formula; space group; case; experiment; method; result
Zn₃Hg₃STe₅; No. 156; -; -; MACE-MPA-0+D3(BJ) (machine-learned potential); lowest optical phonon at the zone centre (negative if imaginary) 16.78 cm⁻¹
Ti₃CN₂; No. 11; -2% (001) biaxial strain; -; GFN1-xTB (tight binding); "energy relative to the unstrained cell 10.18 meV/atom; mean in-plane stress, positive in tension -9.374 GPa"
Ga₃PSb₂; No. 139; -; -; DFT-LDA; theoretical band gap 0.0 eV
Rh₄ZnMgO₈; No. 216; -; -; HSE06@PBE; theoretical band gap 2.6 eV
WZrSi₂; No. 47; -; -; MACE-MPA-0 (machine-learned potential); energy of formation -0.1 eV/atom
Fe₃Mn; No. 10; -; -; PET-OMat-S (machine-learned potential); volume 11 Å³/atom
WVS2Se2; P3m1; +2% biaxial strain in the (0001) plane; -; SCAN; "density of states within about 0.2 eV of the Fermi level 0.131 states/eV per atom; spin polarisation near the Fermi level -27.12 %; largest spin moment on one atom 1.069 μB"
trigonal Se; P3221; -; smallest direct gap 1.95 eV (at an unstated temperature); r2SCAN+D3(BJ); theoretical smallest direct gap 0.730 eV
Al₃Ga₂InN₆; No. 156; -3% axial strain along [0001] at fixed cross-section; -; PBE0@PBE; theoretical smallest direct gap 3.323 eV
SiGe; No. 51; -2% (010) biaxial strain; -; Tersoff (force field); volume 21 Å³/atom
Cu₂La; No. 191; under 3 GPa pressure; -; GGA-PBE; change in volume -4.186 %
AlGaO₃; No. 146; -; -; GGA-PBE; hole mass (harmonic mean over directions) 2.078 m_e